Computed values

Within r2SCAN, AgCu2PSe4 (space group I-42m, no. 121) is found to have a V/N of 21.8 Å3/atom.

Mg2NiCu3 (space group R-3m, no. 166) was studied in r2SCAN, where its magnetization M equals 0.00 Bohr magnetons per atom.

Experimentally, B2O3 (amorphous) has a shear modulus of 6.8 GPa (glass, listed for glass transition range) and a Young's modulus of 17.4 GPa (293 K). Within r2SCAN, beta-B2O3 (space group Cmc21) is found to have a shear modulus of 171 GPa and a Young's modulus of elasticity of 386 GPa.

Within r2SCAN, K12WO6 (space group R-3, no. 148) is found to have an enthalpy of formation of -1.25 eV atom⁻¹.

Within r2SCAN+rVV10, Al2SbAs (space group I-42d, no. 122) is found to have a magnetization M of 0.00 Bohr magnetons per atom.

Within r2SCAN, RbK3Hg4Sb4Te10Se2 (space group Pm, no. 6) is found to have a bulk modulus of 12 GPa.

Cs2Sn2O3 (space group R-3m) was studied in r2SCAN, where its enthalpy of formation equals -1.56 eV atom⁻¹.

Within r2SCAN+rVV10, vacancy-ordered double perovskite Cs2TeCl6 (space group Fm-3m, no. 225) is found to have a shear modulus of 9 GPa and a Young's modulus of elasticity of 22 GPa.

LiInGa2 (space group P4/mmm, no. 123) was studied in r2SCAN, where its r2SCAN resistivity of a square wire of width 8 nm at 300 K equals 19.2 uOhm cm.

Experiment gives SiO2 (P3221) a volume of 12.58 Å³/atom (298 K, diffraction). SiO2 (space group Fddd, no. 70) (spin-unpolarized) was studied in r2SCAN, where its V/N equals 11.1 Å3/atom.

In4S3 (space group Pnnm) was studied in r2SCAN+rVV10, where its mass density equals 5.20 g/cm^3, its energy above the convex hull of competing phases equals 21 meV per atom and its E_coh equals 3.42 eV atom⁻¹.

Within HSE06, Sr2HfZrN4 (space group R-3m, no. 166) is found to have an enthalpy of formation of -1.41 eV atom⁻¹.

RuAsP (space group Pmn21, no. 31) was studied in r2SCAN, where its bulk modulus equals 180 GPa.

RuPt2 (space group P63/mmc, no. 194) was studied in r2SCAN, where its V/N equals 14.7 Å3/atom.

Within r2SCAN+rVV10, Tl3GeTe3 (space group R-3, no. 148) is found to have a theoretical lowest direct bandgap of 0.83 eV.

Within r2SCAN, Ca4DyO5 (space group I4/m, no. 87) is found to have a smallest principal value of ħω_p of 3.60 eV, an intermediate-to-maximum principal plasma frequency ratio of 0.92, a solar-weighted absorptance of a planar surface of 47 %, a daylight transmittance at a film thickness of 10 nm of 97 %, a −ε1/ε2 at 633 nm of 0.95 and a reflectance (633 nm) of 47 %.

Within r2SCAN, the (0 2 1) surface plane of CaNd3Te4 (space group Cmmm, no. 65) is found to have a surface energy σ of 0.36 J/m2.

Nd4NiSi3O13 (space group P63, no. 173) was studied in HSE06 (remark: 4f levels left out), where its theoretical lowest direct bandgap equals 5.01 eV.

Within r2SCANh, PrCuO2 (space group R-3m) is found to have an enthalpy of formation of -2.44 eV atom⁻¹.

Li2CrO3 (space group Fddd, no. 70) was studied in r2SCAN+U, where its mass density equals 3.78 g/cm^3 and its energy above the convex hull of competing phases equals 18 meV per atom.

Within r2SCAN, MoRuB4 (space group Pmma) is found to have a mass density of 7.29 g/cm^3, an energy above the convex hull of competing phases of 7 meV per atom, an E_coh of 6.49 eV atom⁻¹ and a total DOS at the Fermi energy of 0.17 per eV per atom.

Rb2TlSbTe3 (space group P213) (temperature: 300) was studied in Boltzmann equation in PET-MAD, on a structure that the potential relaxed and DFT didn't, where its mean lattice thermal conductivity κL at 300 K (BTE, machine learning potential) equals 0.28 W/(m K), its largest eigenvalue of the κl tensor at 300 K (MLIP + BTE) equals 0.28 W/(m K), its MLIP-BTE phonon thermal conductivity at 300 K, minimised over all directions equals 0.28 W/(m K), its max-to-min anisotropy ratio of the phonon thermal conductivity at 300 K from BTE calculations with a machine-learned force field equals 1.00, its direction-averaged LTC in the isotopically pure limit at 300 K (MLP-based phonon BTE) equals 0.28 W/(m K) and its mean ratio of phonon linewidth to phonon frequency at 300 K from the Boltzmann equation with MLIP force constants equals 5.48 %.

MgZn3 (space group Pm-3m, no. 221) was studied in r2SCAN, where its magnetization M equals 0.00 Bohr magnetons per atom.

Within r2SCAN, the (1 1 0) surface plane of CuGaGeSiP4 (space group I-4, no. 82) (remark: may be polar) is found to have a surface energy σ of 1.01 J/m2.